{"compound": "thallium bismuth sulfide TlBiS2", "space_group": "R-3m, no. 166", "system": "ε_[11-20] = -2.4%, uniaxial", "method": "PET-OMat-S (machine-learned potential)", "V/N [Å3/atom]": 27.5, "experiment": "unstrained TlBiS2 (R-3m): volume = 26.59 Å³/atom (295 K, diffraction)"}
{"compound": "Ni2SiO4", "space_group": "Fd-3m", "system": "no spin", "method": "DFT-PBEsol", "remark": "doubtful", "calculated VBM–CBM gap [eV]": 0.00}
{"compound": "MoSi3C4", "space_group": "Cm", "method": "GFN1-xTB (tight binding)", "remark": "doubtful: the average over energy may be far from the value at the Fermi level itself, and can even change the other way", "N(E) within ~0.4 eV of E_F [states/eV per atom]": 0.207}
{"compound": "cadmium zinc oxide CdZn2O3", "space_group": "P3m1, no. 156", "method": "DFT-PBE", "crystallographic density D_x [g/cc]": 5.820, "mean nearest-neighbour distance [Å]": 2.026, "lattice parameter a [Å]": 3.383, "c [Å]": 16.76, "Cd-site bond length averaged over the 4 nearest neighbours [Å]": 2.194}
{"compound": "ordered Sc0.5In0.375Al0.125N", "space_group": "Pm, no. 6", "method": "MACE-MPA-0 (machine-learned potential)", "modulus of rigidity (Hill average) [GPa]": 110.4, "modulus of elasticity (Hill average) [GPa]": 276.2, "isotropic Poisson ratio (VRH)": 0.251, "longitudinal wave velocity of the polycrystalline aggregate [km/s]": 7.513, "polycrystalline transverse sound velocity [km/s]": 4.330, "Debye temperature from elastic constants [K]": 630.6}
{"compound": "zinc scandium aluminum oxide Zn2Sc3AlO8", "space_group": "R-3m, no. 166", "system": "biaxial ε_∥ = +1%, (0001) plane", "method": "PET-MAD-S 1.6 (machine-learned potential)", "strain energy E_s [meV atom⁻¹]": 2.388, "mean in-plane stress (negative in compression) [GPa]": 3.359}
{"compound": "Cu3Au-type PtCu3", "method": "vdW-DF2", "N(E) within ~0.2 eV of E_F [states/eV per atom]": 0.371, "average v_F [10⁵ m/s]": 6.997, "modulus of rigidity (Hill average) [GPa]": 37.03, "modulus of elasticity (Hill average) [GPa]": 100.6, "elastic modulus C11 [GPa]": 146.2, "elastic modulus C12 [GPa]": 104.5}
{"compound": "B1 YSe", "system": "biaxial ε_∥ = +2.4%, (001) plane", "method": "DFT-PBEsol", "frequency of the lowest Γ-point optical mode (negative values denote imaginary frequencies) [cm-1]": 183.0}